According to HSE06, HfSiO4 (P21/m) has a calculated band gap E$_{g}$ of 6.87 eV. As measured, HfSiO4 (amorphous) has a band gap of 6.0 eV. According to r2SCAN, KNa2LaI6 (R3) (+1.5% biaxial strain in the (0001) plane, other dimensions held) has a calculated band gap E$_{g}$ of 3.54 eV. According to HSE06, BeSrSi$_{2}$As$_{4}$ (I$\bar{4}$) has a calculated band gap E$_{g}$ of 0.61 eV. According to r2SCAN, V$_{2}$SiO$_{5}$ (I4$_{1}$/amd) (-1.5% uniaxial strain parallel to [001]) has a calculated band gap E$_{g}$ of 0.18 eV. According to PBEsol, ordered Ga$_{0.2}$In$_{0.8}$P$_{0.4}$As$_{0.6}$ (Imm2) ((001)-plane biaxial strain: +3%) has a calculated band gap E$_{g}$ of 0.00 eV. According to HSE06, IrPdCuAl (F-43m) (+1% uniaxial strain along [110]) has a calculated band gap E$_{g}$ of 0.00 eV. According to r2SCAN50, CaCN$_{2}$ (P6$_{3}$/mmc) has a calculated band gap E$_{g}$ of 7.46 eV. According to r2SCAN, GeSi2 (I-4m2) (-1.2% uniaxial strain along [001]) has a calculated band gap E$_{g}$ of 0.57 eV. At the revM11 level, V$_{2}$Mg$_{2}$O$_{7}$ (C2/m) ((100)-plane biaxial strain: -0.5%) shows a calculated band gap E$_{g}$ of 9.67 eV. According to rSCAN, CsO$_{4}$Br (F$\bar{4}$3m) has a calculated band gap E$_{g}$ of 4.25 eV. According to WC, MoSi$_{2}$C$_{3}$ (P3m1) has a calculated band gap E$_{g}$ of 0.00 eV. According to vdW-DF-C09, Pd3Al2 (I4/mmm) has a calculated band gap E$_{g}$ of 0.00 eV. According to TM, wurtzite AlSb (P6$_{3}$mc) has a calculated band gap E$_{g}$ of 1.13 eV. As measured, AlSb (F-43m) has a band gap of 1.65 eV (indirect). At the HSEsol level, AlInNSb (P222$_{1}$) (remark: doubtful: it relaxed to a cell whose proportions differ from the given one's by over 8%) shows a calculated band gap E$_{g}$ of 0.00 eV. According to r2SCAN, SnSe$_{2}$O$_{6}$ (P2$_{1}$/c) ((100)-plane biaxial strain: +2.4%) has a calculated band gap E$_{g}$ of 3.91 eV. At the HSE12s level, TaTiRu4Rh2 (P4/mmm) shows a calculated band gap E$_{g}$ of 0.00 eV. According to r2SCAN0, AlGa$_{4}$InNP$_{5}$ (Cm) has a calculated band gap E$_{g}$ of 1.79 eV. At the PBEsol level, SrMg$_{2}$ (Fd$\bar{3}$m) shows a calculated band gap E$_{g}$ of 0.00 eV. According to CAM-B3LYP, In5Sb3Se3 (Pmm2) has a calculated band gap E$_{g}$ of 2.90 eV. At the PBEsol level, InCu$_{6}$Ag (P$\bar{6}$m2) shows a calculated band gap E$_{g}$ of 0.00 eV. According to SCAN+rVV10, ordered GaP$_{0.25}$As$_{0.75}$ (Amm2) (using the In$_{4}$PAs$_{3}$ cell parameters) has a calculated band gap E$_{g}$ of 0.00 eV. As measured, GaP0.25As0.75 (alloy, F-43m) has a band gap of 1.72 eV (film, photoluminescence). At the HSE06 level, Pd$_{2}$Fe$_{2}$Cr (I4/mmm) shows a calculated band gap E$_{g}$ of 0.00 eV. According to DSH, CdMg4S2Se3 (R3m) has a calculated band gap E$_{g}$ of 3.98 eV. According to HSE06, Pt$_{10}$RhIr (C2/m) (+4.5% (001) biaxial strain, out-of-plane dimension fixed) has a calculated band gap E$_{g}$ of 0.00 eV.